triclinic KBa2CoO5 (space group P-1, #2) / r2SCAN+U / cell volume per atom 17.5 A^3/atom
tetragonal AgMn2InTe4 (space group I-42m, #121) / r2SCAN+rVV10 / theoretical E_gap 1.47 eV
tetragonal Y3MgH4 (space group P4/mmm, #123) / DFT (r2SCAN) / cell volume per atom 15.8 A^3/atom
monoclinic NaTlAg2F6 (space group P2_1/c, #14) / r2SCAN+rVV10 / density ρ 6.46 g/cc / energy relative to competing phases 23 meV/atom / cohesive energy of the solid 3.41 eV per atom
SrMnIrO6 (space group P312) / DFT (r2SCAN) / density ρ 5.99 g/cc / energy relative to competing phases -20 meV/atom / cohesive energy of the solid 5.04 eV per atom
tetragonal Ra2LaTaO6 (space group I4/m, #87) / r2SCANh / theoretical E_gap 4.84 eV
thortveitite-type magnesium pyroarsenate (space group C2/m, #12) / DFT (r2SCAN) / E_form -2.05 eV per atom
tetragonal Cu2Mn2OTe2 (space group I4/mmm, #139) / DFT (r2SCAN) / E_form -0.62 eV per atom
monoclinic Co4Mn11O24 (space group Cm, #8) / r2SCAN+U / maximum local magnetic moment 4.12 μB / saturation magnetisation μ_0M_s 0.73 T / FM stabilisation energy against the most favourable competing order -31 meV per magnetic atom
tetragonal Rb2VRh3As4 (space group P4_2/mcm, #132) / r2SCAN+rVV10 / density ρ 6.11 g/cc / energy relative to competing phases 55 meV/atom / cohesive energy of the solid 4.25 eV per atom / N(E_F) 0.28 per eV per atom
orthorhombic CoFe2Se4 (space group Pban, #50) / DFT (r2SCAN) / maximum local magnetic moment 3.27 μB / saturation magnetisation μ_0M_s 0.00 T
TmAu3 (space group C2/m) / DFT (PBE) / cell volume per atom 19.7 A^3/atom; vs lab value: TmAu3 (Pmmn): volume = 18.83 Å³/atom (diffraction)